Compound; Space group; System; Functional; Remark; Theoretical band gap E_g [eV]; observed
scheelite LaNbO4; -; -; DD-r2SCANH; -; 6.71; LaNbO4 (C2/c): optical gap 4.35 eV (from a fit that allows for excitons, at an unstated temperature, by diffuse reflectance, on a powder)
LaFCl2; R3m, #160; -; rVV10; -; 3.87; -
Te2PtS6; C2/m, #12; -; HSE12s; -; 1.15; -
Na5CuO4; C2/m, #12; -; evGW@r2SCAN; -; 3.84; -
Rb2PbCd2Te4; C2/m; -; LDA; -; 1.01; -
SiC3O8; C2, #5; -; HSE06; -; 8.90; -
Ag3AsO4; P-43n, #218; biaxially strained by +2% in the (001) plane; r2SCAN; doubtful: the gap is so narrow that the bands may be crossed or inverted; 0.08; unstrained Ag3AsO4 (P-43n): band gap 1.6 eV (powder)
cubic MnZrF6; Fm-3m, #225; biaxially strained by -1% in the (001) plane; HSE06; -; 5.53; -
Rh3Zn; Pm-3m, #221; -; MS0; -; 0.00; -
Hg2MgZn3S6; Cm; -; HSE06; -; 1.87; -
Hf3SSe5; R3; -; HSEsol; -; 1.20; -
Cd4SSe2Te; P-4m2; -; PBEsol; -; 0.44; -
Y2Ga2Se; C2/m, #12; -; HISS; -; 0.00; -
Pb4SnS3Se2; Imm2, #44; biaxially strained by -2% in the (100) plane; LDA; -; 0.00; -
NbVFe2Sb2; P-4m2; -; evGW0@r2SCAN; -; 0.39; -
AlB2-type ZrB2; -; -; optPBE-vdW; -; 0.00; -
NaHS; I4/m; -2.4% biaxial strain in the (001) plane; PBE0; -; 4.69; -
MoCo; P4/mmm; -; vdW-DF2; -; 0.00; -
SrSiN2; I-42d; on the lattice of SrGeN2; evGW0@PBEsol; -; 4.36; unstrained SrSiN2 (P21/c): optical gap 4.2 eV (roughly, at an unstated temperature)
KCdCl2Br; P4/mmm, #123; -; HSE06; -; 2.68; -
La4S2TeSeH4; C2/m, #12; -; HSE12; -; 2.97; -
MgAg2Al2; C2/m, #12; biaxially strained by +1.2% in the (001) plane; HSE06; -; 0.00; -
Cu2IrZn; P4/mmm; -; r2SCAN; -; 0.00; -
Mg2ZrO4; C2/m; -; WC; -; 3.87; -